DFT results

| formula | symmetry | system | experiment | functional | remark | calculated energy band gap [eV] |
|---|---|---|---|---|---|---|
| Cu3PSe4 | P-43m | +1% biaxial strain in the (001) plane | Cu3PSe4 (Pmn21): optical gap 1.4 eV (at room temperature, by diffuse reflectance, on a powder) | HSE06 | doubtful | 0.3 |
| GaAg3 | P-6m2 | on the lattice of AuAg3 | - | HSE06 | - | 0.0 |
| rhombohedral MgZn$_3$Se$_3$Te | R3m | - | - | GW (G0W0@r²SCAN) | - | 2.0 |
| monoclinic CdHgZn$_2$Te$_2$Se$_2$ | P2 | - | - | HSE06 | - | 1.1 |